{"compound": "BN", "space_group": "P-6m2", "system": "ultrathin sheet, 2 layers thick", "method": "rev-vdW-DF2", "remark": "doubtful: differences from other cells or methods may come from unequal k-meshes, smearings or other settings", "EA [eV]": 1.66, "measured": "BN (cubic, F-43m): electron affinity -0.3 eV"}
{"compound": "trigonal LiNbO3", "method": "HSE06@PBE", "calculated min. direct gap [eV]": 5.508, "measured": "smallest direct gap 4.12 eV (optical absorption)"}
{"compound": "B2 NiAl", "space_group": "Pm-3m", "method": "SevenNet-l3i5 (machine-learned potential)", "average volume per atom [Å³ per atom]": 12.0, "measured": "volume 11.96 Å³/atom (diffraction)"}
{"compound": "CaH2O2", "space_group": "P-3m1", "system": "ultrathin sheet, 2 layers thick", "method": "PBE+D3(BJ)", "energy of cleavage [J m⁻²]": 0.52}
{"compound": "Ga2Al2Sb3As", "space_group": "R3m", "method": "r²SCAN+D4", "remark": "doubtful: it includes the strain energy of another functional's geometry", "enthalpy of formation [eV atom⁻¹]": -0.25}
{"compound": "wurtzite CdO", "space_group": "P63mc", "system": "(10-10) surface, 15.5 Å film", "method": "LDA", "mean nearest-neighbor separation [Å]": 2.120, "film thickness measured between the outermost atomic centers [Å]": 13.47, "separation of the closest pair of atoms [Å]": 2.057}
{"compound": "L11 NiCu", "space_group": "R-3m", "system": "(10-10) surface, 4.3 Å film", "method": "MEAM (force field)", "surface energy [J m⁻²]": 1.58}
{"compound": "(100) In2BAs3 surface", "space_group": "Imm2", "system": "slab thickness = 5.9 Å", "method": "r2SCAN", "ionisation energy [eV]": 5.05}
{"compound": "(11-20) CaIn2P2 surface", "space_group": "P63/mmc", "system": "slab thickness = 6.0 Å", "method": "PW91", "work function [eV]": 4.22}
{"compound": "Ge", "space_group": "P43212", "system": "(001) surface, 7.2 Å film, hydrogen-capped", "method": "PBE", "ionisation energy [eV]": 5.19}
{"compound": "Sr2LaIn", "space_group": "Fm-3m", "method": "PBE+D3(BJ)+SOC", "near-Fermi-level density of states (DOS, window half-width ≈ 0.4 eV) [states/eV per atom]": 1.604}
{"compound": "Al2NP", "space_group": "R3m", "method": "PBE+D3(BJ)", "enthalpy of formation [eV atom⁻¹]": -0.68}